Simulation summary

Compound & Symmetry & Case & expt. & Method & Remark & Result \\
\hline
Pb$_2$LaBiO$_6$ & C2/m, No. 12 & - & - & SOGGA & without LO-TO splitting & highest phonon wavenumber at q = 0 (without LO–TO splitting) 618 1/cm \\
Zn$_2$SnSe$_4$ & I$\bar{4}$, No. 82 & - & - & MACE-MPA-0 (machine-learned potential) & - & lowest zone-centre optic mode frequency (negative when imaginary) 65.01 1/cm \\
Ni$_2$Mo$_3$O$_8$ & P6$_3$mc, No. 186 & (0001) in-plane biaxial strain of +1% & unstrained Ni2Mo3O8 (hexagonal, polar honeycomb M2Mo3O8 type, P63mc): ordered moment 1.47 μB (single crystal, for Ni, 2 K, single-crystal neutron diffraction) & DFT-PBEsol & doubtful: this method may have relaxed the cell to another structure than the given one & density of states N(E) averaged over approximately E$_F$ ± 0.4 eV 0.416 states/eV per atom; spin polarisation in the vicinity of the Fermi level -33.84 %; maximum local spin moment 1.455 Bohr magnetons; strain-induced change in total energy 2.349 meV atom⁻¹; average in-plane normal stress (+ tensile, − compressive) 3.496 GPa \\
La$_4$In$_3$ & R$\bar{3}$, No. 148 & - & - & DFT-r2SCAN & - & bulk modulus 44 GPa \\
GaAl$_6$N$_4$As$_3$ & R3m, No. 160 & - & - & DFT-HSE06 & - & calculated band gap 0.00 eV \\
Hf3Zr2VN6 & P3m1 & - & - & HISS & - & density of states N(E) averaged over approximately E$_F$ ± 0.4 eV 0.254 states/eV per atom \\
3R-TaS$_2$ & R3m, No. 160 & (0001) in-plane biaxial strain of +1% & unstrained TaS2 (Fmm2): volume 35.06 Å³/atom (diffraction) & r2SCAN+D3(BJ) & - & mean atomic volume 19.8 Å³ per atom \\
NaZnF$_3$ & R3c, No. 161 & - & NaZnF3 (Pnma): bulk modulus 64.98 GPa (powder, synchrotron X-ray diffraction in a diamond anvil cell) & DFT-PBEsol & - & bulk modulus 79 GPa \\
CBr$_3$F$_3$Ge & C2/m, No. 12 & in the CCl$_3$F$_3$Ge lattice & - & HSE06+D3 & - & mean nearest-neighbor separation 1.770 Å; first-shell ⟨d⟩ at the Br site 2.260 Å \\
α-AlF3 & R-3c & - & - & DFT-PBEsol & - & effective mass of electrons 0.55 m_0 \\
LiO$_2$F & P4$_2$/ncm, No. 138 & - & - & rev-vdW-DF2 & without LO-TO splitting & highest phonon wavenumber at q = 0 (without LO–TO splitting) 674 1/cm \\
MgTlO$_6$I & P312, No. 149 & - & - & DFT-PBEsol & - & lowest zone-centre optic mode frequency (negative when imaginary) 91.73 1/cm \\
Sb$_4$Ta$_2$O$_{11}$ & P$\bar{1}$, No. 2 & - & - & DFT-r2SCAN & - & density 6.822 g cm⁻³; mean nearest-neighbor separation 1.980 Å; unit-cell parameter a 6.662 Å; b 7.554 Å; c lattice constant 10.09 Å; first-shell ⟨d⟩ at the Sb site 2.347 Å \\
tetragonal strontium scandium ruthenium oxide Sr₂ScRuO₆ & P4/mmm & P4/mmm chemical order, 67% hetero-pairs & - & SevenNet-0 (machine-learned potential) & - & E − E(Fm$\bar{3}$m ordering) 42.59 meV atom⁻¹ \\
NbV$_4$Ni & F$\bar{4}$3m, No. 216 & - & - & DFT-HSE06 & doubtful: it includes the strain energy of another functional's geometry & formation enthalpy 0.21 eV atom⁻¹ \\
SrYFe$_2$O$_5$ & P4/mmm, No. 123 & - & - & N12 & doubtful & formation enthalpy -2.12 eV atom⁻¹ \\
V3Mn4Si & R-3m & -1% uniaxial strain along [1-100] & - & PET-OMat-S (machine-learned potential) & - & strain-induced change in total energy 1.126 meV atom⁻¹; uniaxial stress (tension positive) -3.094 GPa \\
Mn$_5$Ni & Amm2, No. 38 & - & - & RPA@r2SCAN & - & formation enthalpy 0.03 eV atom⁻¹ \\
IrAl8 & I4/mmm & at 10 GPa & - & DFT-r2SCAN & - & dilatation ΔV/V -6.941 % \\
SrGeF6 & R-3m & - & - & SOGGA & - & effective mass of electrons 0.58 m_0 \\
Cs$_2$BaPb$_2$Te$_4$ & C2/m, No. 12 & - & - & GW (G0W0@HSE06) & - & calculated band gap 1.68 eV \\
Ag$_7$Cu & P4/mmm, No. 123 & - & - & DFT-PBEsol & - & formation enthalpy 0.02 eV atom⁻¹ \\
Lu$_5$FeAg$_4$ & P4/mmm, No. 123 & - & - & MACE-MPA-0 (machine-learned potential) & - & formation enthalpy -0.27 eV atom⁻¹ \\
LiGa$_3$ & Cmmm, No. 65 & in the ZnGa$_3$ lattice & - & r2SCAN-L & - & calculated band gap 0.00 eV \\